Calculated properties

Formula; Symmetry; System; Functional; Remark; Result; lab value
La6Sb2Bi3As; C2; -; PET-OMat-S (machine-learned potential); -; "transverse elastic wave velocity in the polycrystal 1.925 km s⁻¹; θ_D from the mean sound velocity 195.0 K"; -
triclinic MgGa₂Se₃Te; P1; -; PBEsol; without LO-TO splitting; highest Γ-point phonon frequency 277 1/cm; -
rhombohedral Sr₃W₂O₉; R3̄m; -; r2SCAN; -; cell volume per atom 12.8 Å³/atom; -
hexagonal AlCo₃Ge₂; P6/mmm; -; PBEsol; -; "elastic constant C13 99.76 GPa; elastic constant C33 341.7 GPa; elastic constant C44 88.63 GPa; largest on-site spin moment 0.076 Bohr magnetons; Poisson's ratio (Voigt–Reuss–Hill average) 0.269; polycrystalline longitudinal elastic wave velocity v_l 6.455 km s⁻¹"; -
wurtzite-stannite MgCu₂SiS₄; -; (010) biaxial strain, ε = -2.4%; LDA; -; cell volume per atom 17.5 Å³/atom; unstrained MgCu2SiS4 (Pmn21): volume = 18.83 Å³/atom (293 K, diffraction)
B2 iron monosilicide; -; under an applied pressure of 3 GPa; r2SCAN; -; B_0 284 GPa; FeSi (Pm-3m): bulk modulus = 225 GPa (powder, experimental equation of state to 67 GPa)
In4AlAs5; R3m; -; evGW@r2SCAN; -; calculated minimum direct energy gap 0.845 eV; -
orthorhombic CaCu₂GeS₄; I222; -; LAK; -; effective mass of electrons 0.77 m0; -
tetragonal Sr₂Sc₂O₅; P4/mmm; lattice fixed to that of Ba₂Sc₂O₅; B3LYP; -; calculated minimum direct energy gap 3.749 eV; -
tetragonal LaZr₃; P4/mmm; -; HSE06; -; cell volume per atom 26.5 Å³/atom; -
orthorhombic ordered Ga₀.₂₅Al₀.₇₅N; Amm2; -; r2SCAN; without LO-TO splitting; highest Γ-point phonon frequency 741 1/cm; -
TaRhCoCu; F-43m; -; r2SCAN; -; heat of formation -0.21 eV atom⁻¹; -
α-boron; R3̄m; (0001) biaxial strain, ε = -1.2%; PBEsol; without LO-TO splitting; highest Γ-point phonon frequency 1195 1/cm; -
tetragonal AgCuCdSnSe₄; I4̄; -; LDA; -; heat of formation -0.29 eV atom⁻¹; -
rhombohedral HfPd₂Te₆; R3̄; -; PBEsol; -; "crystallographic density D_x 8.193 g/cc; average nearest-neighbour interatomic distance 2.728 angstrom; lattice parameter a 6.843 angstrom; lattice parameter c 17.35 angstrom; average distance from Pd to its 6 nearest neighbors 2.721 angstrom; average distance from Hf to its 6 nearest neighbors 2.848 angstrom"; -
YAP (yttrium orthoaluminate); -; +2.4% [100] uniaxial strain, lateral dimensions fixed; r2SCAN; -; "lowest zone-center optical phonon frequency (negative if imaginary) 127.4 1/cm; direction-averaged optical dielectric constant 3.833; directionally averaged long-wavelength refractive index 1.958"; "unstrained YAlO3 (Pnma): refractive index = 1.95 (single crystal, at 370 nm, Ce-activated); unstrained YAlO3 (orthorhombic distorted perovskite (Pbnm), Pnma): electronic permittivity = 3.625 (single crystal, along b, 300 K, spectroscopic ellipsometry)"